Computed values

1. Ag7Zr6F31 in R-3, +0.5% uniaxial strain along [11-20]: DD-r2SCANH calculated direct gap Eg,dir 6.788 eV
2. ordered AlSe0.25S0.75 in P1, #1, on the lattice of Ga4SeS3: r2SCAN+D3(BJ) calculated direct gap Eg,dir 1.474 eV
3. NaAsF4 in Pmn2_1, #31: PBEsol calculated direct gap Eg,dir 4.069 eV
4. Ca2ScBiO6 in R-3: HSE06 calculated direct gap Eg,dir 4.232 eV, harmonic mean of the directional hole effective masses 1.210 m₀
5. K2SeF2Cl4 in I4/mmm, #139: PBEsol calculated direct gap Eg,dir 2.802 eV
6. In2GaBSb4 in I-42m, #121: HSE06 calculated direct gap Eg,dir 0.253 eV
7. KHCl2 in R-3m, #166, on the lattice of KHBr2: HISS calculated direct gap Eg,dir 6.833 eV, arithmetic mean of the Voigt and Reuss shear moduli 2.83 GPa, E_VRH 6.78 GPa, elastic tensor component C11 6.65 GPa, elastic tensor component C12 1.51 GPa, elastic tensor component C13 1.02 GPa
8. C8H10N2 in P21/c, at 4 GPa: HISS calculated direct gap Eg,dir 7.838 eV, harmonic mean of the directional hole effective masses 1.237 m₀
9. ZrPtSSe3 in Cm, #8: M06 calculated direct gap Eg,dir 2.659 eV, median ħω of optical transitions 5.004 eV
10. ordered Mg0.25Zn0.75O in Pm, #6, +0.75% uniaxial strain along [001]: r²SCAN calculated direct gap Eg,dir 1.775 eV [lab value: Mg0.25Zn0.75O (alloy, wurtzite, P63mc): band gap = 3.8 eV (film, 300 K, optical absorption)]
11. Pb3Zn4Te7 in Cm, #8: M05-2X calculated direct gap Eg,dir 3.541 eV
12. Sc2H2FBr3 in P3m1, #156, +2.25% shear strain between [11-20] and [0001]: GW (G₀W₀@r2SCAN) calculated direct gap Eg,dir 5.042 eV
13. HfTi2SSe5 in P3m1, #156: HSE06+D3(BJ) (remark: doubtful) calculated direct gap Eg,dir 0.641 eV
14. C24H20Si in P-421c: HSE06+D3 calculated direct gap Eg,dir 5.173 eV
15. IrSF in P3m1, #156: DD-PBE0 calculated direct gap Eg,dir 2.834 eV
16. CdGeCl4 in C2/m, #12, on the lattice of CdGeBr4: DD-PBE0 calculated direct gap Eg,dir 5.246 eV
17. Pb7S6Se in R-3, #148: B3PW91 calculated direct gap Eg,dir 1.393 eV
18. AuInSnTe4 in I-4, on the lattice of AgInSnTe4: r²SCAN calculated direct gap Eg,dir 0.497 eV
19. ordered SnS0.4Se0.4Te0.2 in R3m, #160: r²SCAN calculated direct gap Eg,dir 0.284 eV
20. ordered GaP0.6As0.4 in C2, #5: HSE06@PBE calculated direct gap Eg,dir 2.094 eV [lab value: GaP0.6As0.4 (alloy, F-43m): smallest direct gap = 2.16 eV (polycrystal, 1e+17 carriers per cm³, 300 K, electroreflectance)]
21. Ga2GeO5 in Pnnm, #58: HSE06 calculated direct gap Eg,dir 4.409 eV
22. In6AlSb7 in R3, #146: HSE06 calculated direct gap Eg,dir 0.563 eV, harmonic mean of the directional hole effective masses 0.079 m₀
23. In6AlGaAs8 in Amm2: r²SCAN calculated direct gap Eg,dir 0.421 eV
24. GaVO4 (gallium orthovanadate) in P2/c, #13: HSE06 calculated direct gap Eg,dir 2.815 eV, median ħω of optical transitions 6.123 eV